DFT results

r2SCAN+D4 run on La6Te4SO (C2/m), at 8 GPa finished: average volume per atom = 26 A^3/atom
PBEsol+SOC run on Be2Si2P3Sb (C2) finished: m_e* = 0.27 m_e
LDA run on aluminum tantalate (AlTaO4) (I41md) finished: calculated bandgap = 2.6 eV
MACE-MPA-0 (machine-learned potential) run on RbKAg2Te2 (P-3m1) finished: bulk modulus B = 21 GPa
GGA-PBEsol run on TiPdAs (P-62m) finished: formation energy from the elements = -0.8 eV atom⁻¹
PET-OMat-S (machine-learned potential) run on C40 CrSi2 (P6222), -1.5% biaxial strain in the (0001) plane finished: average volume per atom = 12 A^3/atom; vs experiment: unstrained CrSi2 (P6422): volume = 12.02 Å³/atom (diffraction)
GGA-PBEsol run on LaZrCo2Ge2 (P-3m1) (remark: without LO-TO splitting) finished: highest Γ-point phonon frequency = 237 cm⁻¹
HSE run on ordered MgSe0.5Te0.5 (P4/mmm) finished: calculated bandgap = 1.4 eV
r²SCAN run on ordered Zr3In0.5Ga0.5 (Pm-3) finished: resistivity ρ at 300 K = 59 μΩ cm
HISS run on MnGaSi (I4/mmm) finished: average volume per atom = 13 A^3/atom
DD-RSH-CAM+SOC run on ordered Ba0.75Sr0.25C2 (C2) finished: calculated bandgap = 4.8 eV
LDA run on WIr (I41/amd) finished: average volume per atom = 14 A^3/atom; vs experiment: WIr (Pmma): volume = 14.78 Å³/atom (diffraction)
GGA-PBEsol run on Hf2ZrS6 (Cm) (remark: doubtful) finished: mean high-frequency relative permittivity = 11.05, n_avg (long-wavelength limit, mean over directions) = 3.324
GGA-PBEsol run on Pb3CdSnS5 (R3m), +0.5% axial strain in the [0001] direction finished: average volume per atom = 24 A^3/atom
GGA-PBEsol run on cubic BaF2 (Fm-3m), started as C2/m finished: average volume per atom = 19 A^3/atom; vs experiment: volume = 19.86 Å³/atom (diffraction)
MACE-MPA-0 (machine-learned potential) run on CdY2O4 (Cmcm) (remark: without LO-TO splitting) finished: highest Γ-point phonon frequency = 525 cm⁻¹